DFT results

At the HSE06 level, the V$_{Si}^{0}$ defect (site 2 of 4) in monoclinic TiSi$_2$C$_3$ in Cm (48-atom supercell) shows a theoretical widest gap in the density of states around E$_F$ of 0.900 eV and a theoretical energy gap between occupied and unoccupied states of 0.900 eV. According to PBEsol, As substituting for Te (site 5 of 5) in MgCd4Te5 in R3m (1 in 20) has a theoretical widest gap in the density of states around E$_F$ of 0.785 eV and a theoretical energy gap between occupied and unoccupied states of 0.000 eV. According to optPBE-vdW, tetragonal silver thioarsenate (Ag$_3$AsS$_4$) in I-42m has a theoretical widest gap in the density of states around E$_F$ of 0.248 eV and a theoretical energy gap between occupied and unoccupied states of 0.248 eV. According to DD-RSH-CAM, a neutral Se interstitial in Mg2Pb2Se3Te in P1 (32-atom cell) has a theoretical widest gap in the density of states around E$_F$ of 1.692 eV and a theoretical energy gap between occupied and unoccupied states of 1.692 eV. According to HSE03, the V$_{Te}^{0}$ defect (4-fold site) in monoclinic CuScSrTe$_3$ in P2$_1$/m (24-atom supercell) has a theoretical widest gap in the density of states around E$_F$ of 0.883 eV and a theoretical energy gap between occupied and unoccupied states of 0.883 eV. At the HSE06 level, Se substituting for Ga in wurtzite GaP in P63mc (1 in 24) (remark: doubtful) shows a theoretical widest gap in the density of states around E$_F$ of 0.561 eV and a theoretical energy gap between occupied and unoccupied states of 0.561 eV. In the lab, GaP (P63mc) shows a band gap of 2.19 eV (nanostructure, film, 10 K, photoluminescence excitation). According to HSE06, a neutral La-on-Na antisite (site 2 of 2) in KNa2LaCl6 in R3 (30-atom cell) has a theoretical widest gap in the density of states around E$_F$ of 4.786 eV and a theoretical energy gap between occupied and unoccupied states of 0.242 eV. According to HSE06, triclinic Sn$_4$Pb$_2$SSe$_5$ in P1 (remark: doubtful: this method may have relaxed the cell to another structure than the given one) has a theoretical widest gap in the density of states around E$_F$ of 0.362 eV and a theoretical energy gap between occupied and unoccupied states of 0.362 eV. At the HSE06 level, the V$_{Zr}^{0}$ defect in orthorhombic ZrAgScSe$_4$ in Imma (28-atom supercell) shows a theoretical widest gap in the density of states around E$_F$ of 0.812 eV and a theoretical energy gap between occupied and unoccupied states of 0.000 eV. At the r2SCANh level, the Ga$_{V}$ defect in orthorhombic indium vanadate (InVO$_4$) in Cmcm (site fraction 1/6) shows a theoretical widest gap in the density of states around E$_F$ of 2.398 eV, a theoretical energy gap between occupied and unoccupied states of 2.398 eV, a net μ$_{spin}$ per cell of 2 μB and a largest single-site spin moment (m$_{max}$) of 0.825 μB. At the HSE06 level, the V$_{N}^{0}$ defect (next to 4 In) in orthorhombic AlIn$_3$N$_4$ in Pmm2 (32-atom supercell) shows a theoretical widest gap in the density of states around E$_F$ of 2.212 eV and a theoretical energy gap between occupied and unoccupied states of 0.000 eV. According to PBEsol, the Zr$_{Sc}$ defect in orthorhombic InScN$_2$ in Pmc2$_1$ (site fraction 1/8) has a theoretical widest gap in the density of states around E$_F$ of 1.679 eV and a theoretical energy gap between occupied and unoccupied states of 0.000 eV. According to HSE06, the V$_{Se}^{0}$ defect (4-fold site) in trigonal CuYSe$_2$ in P3m1 (36-atom supercell) has a theoretical widest gap in the density of states around E$_F$ of 2.179 eV. At the HSE06 level, the Ga$_{Si}$ defect in rhombohedral La$_2$MgSiO$_6$ in R-3 (site fraction 1/4) shows a theoretical widest gap in the density of states around E$_F$ of 5.467 eV, a theoretical energy gap between occupied and unoccupied states of 0.000 eV, a net μ$_{spin}$ per cell of 1 μB and a largest single-site spin moment (m$_{max}$) of 0.052 μB. At the evGW0@r2SCAN level, the Se$_{Te}$ defect (site 1 of 3) in monoclinic Mo$_4$S$_5$Te$_3$ in Pm (site fraction 1/6) shows a theoretical widest gap in the density of states around E$_F$ of 1.103 eV and a theoretical energy gap between occupied and unoccupied states of 1.103 eV. According to r²SCAN, the Y$_{Te}$ defect in α-tellurium dioxide in P4$_1$2$_1$2 (site fraction 1/8) has a theoretical widest gap in the density of states around E$_F$ of 3.330 eV and a theoretical energy gap between occupied and unoccupied states of 0.000 eV. In experiments on undoped TeO2 (α, P41212), the optical gap is 3.75 eV. At the PBEsol level, triclinic USrSe$_2$O$_8$ in P-1 shows a theoretical widest gap in the density of states around E$_F$ of 2.087 eV and a theoretical energy gap between occupied and unoccupied states of 2.087 eV. According to r²SCAN, monoclinic Zn$_3$HgSe$_4$ in Cm has a theoretical widest gap in the density of states around E$_F$ of 0.872 eV and a theoretical energy gap between occupied and unoccupied states of 0.872 eV. According to HSE06+D3(BJ), the Sb$_{Sn}$ defect (site 4 of 4) in triclinic Sn$_4$GeS$_4$Se$_6$ in P1 (site fraction 1/8) has a theoretical widest gap in the density of states around E$_F$ of 0.550 eV and a theoretical energy gap between occupied and unoccupied states of 0.000 eV. According to LDA, rhombohedral Sn$_2$Ge$_3$Te$_5$ in R3m has a theoretical widest gap in the density of states around E$_F$ of 0.391 eV and a theoretical energy gap between occupied and unoccupied states of 0.391 eV. At the r²SCAN level, the W$_{Si}$ defect in K2NiF4-type dicalcium silicate in I4/mmm (site fraction 1/5) (remark: doubtful: the run may have ended in a false, metastable or unconverged electronic or spin state) shows a theoretical widest gap in the density of states around E$_F$ of 2.842 eV and a theoretical energy gap between occupied and unoccupied states of 0.000 eV. According to r2SCANh, the Ir$_{Fe}$ defect in rhombohedral FeLa$_2$LiO$_6$ in R-3 (site fraction 1/4) (remark: not the ground state; doubtful) has a theoretical widest gap in the density of states around E$_F$ of 0.974 eV. At the optB86b-vdW level, hexagonal zinc telluride in P6$_3$mc shows a theoretical widest gap in the density of states around E$_F$ of 1.167 eV and a theoretical energy gap between occupied and unoccupied states of 1.167 eV. When ZnTe (P63mc) is measured, the band gap is 2.3 eV (nanostructure, micro-photoluminescence of single nanowires at room temperature). According to HSE06, β-lithium aluminium hydride has a theoretical widest gap in the density of states around E$_F$ of 5.041 eV and a theoretical energy gap between occupied and unoccupied states of 5.041 eV. At the HSE06 level, S substituting for O (site 4 of 6) in RbMnO2 in P-1 (1 in 12) (remark: not the ground state) shows a theoretical widest gap in the density of states around E$_F$ of 2.743 eV, a theoretical energy gap between occupied and unoccupied states of 2.743 eV, a net μ$_{spin}$ per cell of 24 μB and a largest single-site spin moment (m$_{max}$) of 3.454 μB. At the rev-vdW-DF2 level, the O$_{Se}$ defect in rhombohedral Sb$_2$S$_2$Se in R3m (site fraction 1/7) shows a theoretical widest gap in the density of states around E$_F$ of 0.224 eV and a theoretical energy gap between occupied and unoccupied states of 0.224 eV. As measured, Sb2S2Se (alloy, Pnma) has a band gap of 1.42 eV (film, optical transmission). According to r²SCAN, As substituting for P in Ba3P2O8 in R-3m (1 in 8) (remark: doubtful: two programs disagree under PBEsol) has a theoretical widest gap in the density of states around E$_F$ of 5.854 eV and a theoretical energy gap between occupied and unoccupied states of 5.854 eV. At the optPBE-vdW level, spinel ZnSc$_2$O$_4$ shows a theoretical widest gap in the density of states around E$_F$ of 3.019 eV and a theoretical energy gap between occupied and unoccupied states of 3.019 eV. At the HSE06 level, the Zr$_{Y}$ defect in tetragonal YGe$_2$TaO$_8$ in I-4m2 (site fraction 1/4) shows a theoretical widest gap in the density of states around E$_F$ of 5.022 eV, a theoretical energy gap between occupied and unoccupied states of 0.000 eV, a net μ$_{spin}$ per cell of 0.999 μB and a largest single-site spin moment (m$_{max}$) of 0.201 μB. At the HSE06 level, rhombohedral Al$_3$In$_2$Sc$_3$N$_8$ in R3m shows a theoretical widest gap in the density of states around E$_F$ of 1.944 eV and a theoretical energy gap between occupied and unoccupied states of 1.944 eV. At the r2SCAN+rVV10 level, the Fe$_{Te}$ defect (site 5 of 5) in rhombohedral In$_7$Te$_{10}$ in R32 (site fraction 1/20) shows a theoretical widest gap in the density of states around E$_F$ of 0.395 eV and a theoretical energy gap between occupied and unoccupied states of 0.395 eV. According to PBEsol, tetragonal CuBaPS$_4$ in I-4 has a theoretical widest gap in the density of states around E$_F$ of 1.959 eV and a theoretical energy gap between occupied and unoccupied states of 1.959 eV.